Na$_4$NiPd$_3$O$_8$ (C2/m, monoclinic) | r2SCAN+U | cell volume per atom 11 A^3/atom
Tl$_2$GaCrCl$_6$ (P$\bar{1}$, triclinic) | r2SCAN+U+rVV10 | cell volume per atom 26 A^3/atom
TlCoVS$_3$ (P2$_1$/m, monoclinic) | r2SCAN | cell volume per atom 21 A^3/atom
SrCaNi$_4$Sn$_2$ (P$\bar{6}$m2, hexagonal) | r2SCAN | cell volume per atom 21 A^3/atom
K$_3$Tl$_3$CdF$_8$ (R$\bar{3}$m, rhombohedral) | r2SCAN | cell volume per atom 21 A^3/atom
PdPuCl$_6$ (C2/m, monoclinic) | r2SCAN+rVV10 | cell volume per atom 27 A^3/atom
HfFe$_3$B$_2$ (P6/mmm, hexagonal) | r2SCAN | cell volume per atom 11 A^3/atom
La$_3$Y$_2$Rh$_2$ (C2/m, monoclinic) | r2SCAN | cell volume per atom 29 A^3/atom
Ba3Ge2Si (Pnma) | r2SCAN | cell volume per atom 34 A^3/atom
RbCdIn$_6$ (P4/mmm, tetragonal) | r2SCAN | cell volume per atom 30 A^3/atom
V$_2$O$_3$ (C2/c, monoclinic) | r2SCAN+U | cell volume per atom 10 A^3/atom [observed: volume = 10.01 Å³/atom (diffraction)]
Li$_5$InBr$_8$ (F$\bar{4}$3m, cubic) | r2SCAN+rVV10 | cell volume per atom 25 A^3/atom
Ca$_8$Cu$_2$Ga (Cm, monoclinic) | r2SCAN | cell volume per atom 31 A^3/atom
CsAuI$_2$Br (I4/mmm, tetragonal) | r2SCAN+rVV10 | cell volume per atom 38 A^3/atom
W$_2$Ru$_3$Ir$_3$ (Pm, monoclinic) | r2SCAN | cell volume per atom 14 A^3/atom
Rb3Tl3SrBr8 (R-3m) | r2SCAN+rVV10 | cell volume per atom 40 A^3/atom
Ba$_5$BiP$_2$ (I4/mcm, tetragonal) | r2SCAN+rVV10 | cell volume per atom 38 A^3/atom
La$_6$CrSn$_2$S$_{14}$ (P1, triclinic) | r2SCAN | cell volume per atom 24 A^3/atom
La$_4$AgZn (P4/mmm, tetragonal) | r2SCAN | cell volume per atom 31 A^3/atom
Y$_6$SnGe$_2$S$_3$ (C2/m, monoclinic) | r2SCAN | cell volume per atom 24 A^3/atom
NaLi$_2$CeSb$_2$ (P$\bar{3}$m1, trigonal) | r2SCAN | cell volume per atom 24 A^3/atom
CaFeF$_5$ (C2/c, monoclinic) | r2SCAN+U | cell volume per atom 14 A^3/atom [observed: CaFeF5 (P21/c): volume = 14.11 Å³/atom (diffraction)]
NiIrGe$_2$ (Pmn2$_1$, orthorhombic) | r2SCAN | cell volume per atom 15 A^3/atom
AgNiSe3 (C2/m) | r2SCAN | cell volume per atom 20 A^3/atom